According to r²SCAN, Ti2WSi6 (C222) has a heat of formation of -0.5 eV/atom.
At the r²SCAN level, ScZr2 (R-3m, rhombohedral) shows a B0 of 77 GPa.
At the r2SCAN+rVV10 level, SrGa2Si2As2 (R-3m, rhombohedral) shows a magnetization M of 0.0 Bohr magnetons per atom.
Experimentally, OsP2 (Pnnm) has an optical gap of 1.2 eV (ceramic, 298 K, diffuse reflectance). At the HSE06 level, marcasite-type OsP2 shows a computed band gap of 1.4 eV.
At the Meep, on r2SCAN level, V2ReMn (Fm-3m, cubic) shows a wire-grid PER at 365 nm of 45.3 dB and a wire grid polarizer transmission (365 nm) of 62 %.
According to r²SCAN, the TaNb2O6 (110) surface (P42/mnm, tetragonal) has a surface energy σ of 1.2 J/m².
According to r2SCAN+rVV10, for the best-conducting or the mean polarisation, Ag3O (P-31m, trigonal) has a photon energy for an interband contribution of 1 to the imaginary permittivity (light polarized along the best-conducting direction or polarization-averaged) of 0.34 eV.
In the lab, BAs (cubic (zinc blende), F-43m) shows a band gap of 1.82 eV (single crystal, 300 K, UV-visible absorption). At the HSE06 level, BAs (P42/mnm, tetragonal) shows a computed band gap of 1.3 eV.